Computed values

Crystal & Symmetry & System & Method & Volume [Å³ per atom] & experiment \\
\hline
As2O3 & Pccn & - & PET-OMAD-S+D3(BJ) (machine-learned potential) & 14.2 & As2O3 (P21/c): volume = 15.41 Å³/atom (diffraction) \\
2H-ScCuO2 & P63/mmc & +2.4% biaxial strain in the (10-10) plane & PET-OMat-S+D3(BJ) (machine-learned potential) & 13.1 & unstrained ScCuO2 (P63/mmc): volume = 12.79 Å³/atom (300 K, diffraction) \\
alpha-SnO & P4/nmm & +0.8% biaxial strain in the (001) plane & PBE+D3(BJ) & 17.7 & unstrained SnO (P4/nmm): volume = 17.48 Å³/atom (diffraction) \\
Sr₂TiFeO₆ & P4/mmm & - & PBEsol & 11.3 & - \\